Computed values

Compound	Space group	Case	Method	Result	observed
SnZr2S2Se4	P3m1, No. 156	-	rev-vdW-DF2	formation energy per atom -1.1 eV/atom	-
H4MnAs3NS6	R3	+0.75% biaxial strain in the (0001) plane	PET-OMat-S (machine-learned potential)	E_strain 0.396 meV atom⁻¹; mean in-plane normal stress in the tension-positive convention 0.432 GPa	-
Sn2RhNiLa	P4/nmm, No. 129	(001) in-plane biaxial strain of -4.5%, no out-of-plane cell relaxation	r2SCAN	E_strain 74.02 meV atom⁻¹; mean in-plane normal stress in the tension-positive convention -13.87 GPa	-
AuRuP	F-43m, No. 216	-	PBEsol	atomic volume 15 Å³/atom	-
Pb3MgS4	C2/m, No. 12	-	AK13	electron band mass 0.39 mₑ	-
Ir3Fe3Pt	Cmcm	-	PBEsol	density of states N(E) averaged over approximately EF ± 0.4 eV 1.183 states/eV per atom; maximum spin magnetic moment on a single atom 2.498 μ_B	-
PuNi5	P6/mmm	+1% biaxial strain in the (0001) plane	PBEsol	atomic volume 13 Å³/atom	unstrained PuNi5 (P6/mmm): volume = 13.62 Å³/atom (diffraction)
Sn2CuBa	Cmcm, No. 63	-	PBEsol	atomic volume 26 Å³/atom	-